Simulation summary

At the DFT (r2SCAN) level, a Ta_Sn center in Ag₂HgSnS₂Se₂ (Fmm2, #42) (1 in every 4 substituted) shows a theoretical widest gap near the Fermi level of 0.373 eV and a theoretical gap between filled and empty levels of 0.000 eV.

According to WC, Sr₂RhGa₆ (P-3m1, #164) has a density of states within about 0.2 eV of the Fermi level of 0.454 states/eV per atom.

At the HSE06+D3(BJ) level, hexagonal GaTe shows a theoretical widest gap near the Fermi level of 0.910 eV and a theoretical gap between filled and empty levels of 0.910 eV. When GaTe (P63/mmc) is measured, the smallest direct gap is 1.45 eV (film, optical transmission).

At the hybrid DFT (HSE06) level, a Sn_As center in BeZnGe₂As₄ (I-42m, #121) (1 in every 16 substituted) shows a theoretical gap between filled and empty levels of 0.000 eV.

At the r2SCAN+rVV10 level, VNi₁₄Ga (P4/mmm, #123) (remark: doubtful) shows a density of states within about 0.4 eV of the Fermi level of 0.996 states/eV per atom, a spin polarisation near the Fermi level of -64.17 % and a largest spin moment on one atom of 0.951 μB.

At the PET-MAD-S 1.6 (machine-learned potential) level, NbVMo₂ (Fm-3m, #225) shows a shear modulus (Hill average) of 55.36 GPa, a Young's modulus (Hill average) of 148.7 GPa, an elastic constant C11 of 259.9 GPa, an elastic constant C12 of 106.2 GPa, an elastic constant C44 of 44.34 GPa and a Poisson's ratio (Hill average) of 0.343.

According to PBEsol+SOC, the BaYb₂NiO₅ (1 0 0) surface (Immm, #71) (t_film = 3.7 Å) has a surface energy of 1.10 J/m2.

According to HSE06+D3, a neutral V_Te center (site 1 of 3) in ScSb₃Se₃Te₃ (Cm, #8) (simulation box of 30 atoms) has a theoretical widest gap near the Fermi level of 0.375 eV and a theoretical gap between filled and empty levels of 0.375 eV.